Calculated properties

1. sudburyite (PdSb) [P63/mmc], started as P63/mmc: LDA (VWN) N(E) within ~0.2 eV of EF 0.468 states/eV per atom, average Fermi velocity 7.623 10⁵ m/s
2. Cd2Ge2SSeTe2 [Pmm2, no. 25]: PBE N(E) within ~0.2 eV of EF 0.025 states/eV per atom
3. HfZr [P-6m2, no. 187], biaxially strained by -1% in the (0001) plane: PBE N(E) within ~0.2 eV of EF 0.901 states/eV per atom, average Fermi velocity 3.053 10⁵ m/s
4. HfV2WN4 [P3m1, no. 156], P = 4.5 GPa: PBEsol N(E) within ~0.2 eV of EF 0.425 states/eV per atom
5. V2NbN3 [P-6m2, no. 187], lattice fixed to that of Ta2NbN3: PBEsol (remark: doubtful) N(E) within ~0.2 eV of EF 0.163 states/eV per atom
6. TiTaC2 [P4/mmm], +2% uniaxial strain along [100], other dimensions held: r²SCAN N(E) within ~0.2 eV of EF 0.289 states/eV per atom, average Fermi velocity 7.168 10⁵ m/s, strain energy Es 7.677 meV/atom, uniaxial stress (tension positive) 11.21 GPa
7. epsilon-TiH2 [I4/mmm]: LDA N(E) within ~0.2 eV of EF 0.384 states/eV per atom, average Fermi velocity 2.443 10⁵ m/s
8. Na3In [I4/mmm], at 6 GPa: WC N(E) within ~0.2 eV of EF 0.459 states/eV per atom, average Fermi velocity 6.337 10⁵ m/s
9. WMoO2S2 [P-6m2], -1% biaxial strain in the (0001) plane: PBE N(E) within ~0.2 eV of EF 0.103 states/eV per atom
10. Mn3Co3GaGe [P4mm, no. 99], -2% strain applied along the [001] axis: PBEsol N(E) within ~0.2 eV of EF 0.869 states/eV per atom, degree of spin polarisation around EF 6.59 %, largest single-site spin moment (m_max) 2.238 μB, strain energy Es 0.504 meV/atom, uniaxial stress (tension positive) -0.603 GPa
11. ZnAl [Cm, no. 8], +1% (001) biaxial strain, out-of-plane dimension fixed: PBEsol N(E) within ~0.2 eV of EF 0.317 states/eV per atom
12. B2 CoAl [Pm-3m, no. 221]: WC+SOC N(E) within ~0.2 eV of EF 0.373 states/eV per atom
13. GeO2 [Fm-3m, no. 225], P = 6 GPa: LDA N(E) within ~0.2 eV of EF 0.010 states/eV per atom
14. Au2PbHfO4 [P-3m1, no. 164]: RPBE (remark: doubtful) N(E) within ~0.2 eV of EF 0.174 states/eV per atom
15. Sn3Si2 [R3m, no. 160]: r²SCAN (remark: doubtful) N(E) within ~0.2 eV of EF 0.033 states/eV per atom
16. PdCo [P-3m1]: PBEsol N(E) within ~0.2 eV of EF 0.863 states/eV per atom, average Fermi velocity 3.720 10⁵ m/s, degree of spin polarisation around EF -57.33 %, largest single-site spin moment (m_max) 1.903 μB; vs lab value: PdCo (alloy, Fm-3m): ordered moment = 2 μB (for Co, neutron diffuse scattering)
17. Sn2S3Se [Pm, no. 6], lattice fixed to that of W2S3Se: PBE+D3(BJ) N(E) within ~0.2 eV of EF 0.333 states/eV per atom
18. SnMoSe4 [P-6m2], +1.5% biaxial strain in the (0001) plane: LDA N(E) within ~0.2 eV of EF 0.309 states/eV per atom
19. Ni3Ag3Sn2 [P-4m2, no. 115], biaxially strained by -3% in the (110) plane: PBE+SOC N(E) within ~0.2 eV of EF 0.543 states/eV per atom
20. MgGeSi2N4 [I-4, no. 82]: revTPSS (remark: doubtful) N(E) within ~0.2 eV of EF 0.054 states/eV per atom
21. TeMoO6 [P4/mmm, no. 123]: PBE (remark: doubtful) N(E) within ~0.2 eV of EF 0.118 states/eV per atom
22. LiRh2Sn [Fm-3m, no. 225]: PBEsol N(E) within ~0.2 eV of EF 0.305 states/eV per atom, average Fermi velocity 7.272 10⁵ m/s, direction-averaged Drude plasma frequency 5.674 eV, orientationally averaged ρλ figure of merit 12.03 10⁻¹⁶ Ω m²
23. Hf2CN [R-3m, no. 166]: LDA N(E) within ~0.2 eV of EF 0.222 states/eV per atom, average Fermi velocity 9.176 10⁵ m/s
24. AuVOSe [Pmm2, no. 25]: PBEsol N(E) within ~0.2 eV of EF 0.598 states/eV per atom, average Fermi velocity 3.148 10⁵ m/s, degree of spin polarisation around EF 30.16 %, largest single-site spin moment (m_max) 0.715 μB
25. Mo2PSe2 [R-3m]: LDA N(E) within ~0.2 eV of EF 0.824 states/eV per atom
26. Fe2PtNi [R-3m]: LDA N(E) within ~0.2 eV of EF 0.881 states/eV per atom, average Fermi velocity 3.542 10⁵ m/s, degree of spin polarisation around EF -57.43 %, largest single-site spin moment (m_max) 2.668 μB
27. MnPdNi6 [P4/mmm]: PBEsol N(E) within ~0.2 eV of EF 1.452 states/eV per atom, degree of spin polarisation around EF -33.21 %, largest single-site spin moment (m_max) 3.046 μB
28. ZrTa2TiSi4 [Pmmm], at 6 GPa: r²SCAN N(E) within ~0.2 eV of EF 0.412 states/eV per atom
29. beta-Ti: PBEsol N(E) within ~0.2 eV of EF 2.153 states/eV per atom, average Fermi velocity 3.116 10⁵ m/s
30. Ag3Cu3Sn2 [Pmm2, no. 25], [010], [001] shear strain component = +3%: PBE N(E) within ~0.2 eV of EF 0.285 states/eV per atom, strain energy Es 1.279 meV/atom, tangential stress 0.801 GPa
31. TaNbN2 [P3m1, no. 156]: PBE N(E) within ~0.2 eV of EF 0.249 states/eV per atom, average Fermi velocity 3.344 10⁵ m/s
32. NbWS3Se [P3m1, no. 156], -2.4% (0001) biaxial strain, out-of-plane dimension fixed: LDA N(E) within ~0.2 eV of EF 0.424 states/eV per atom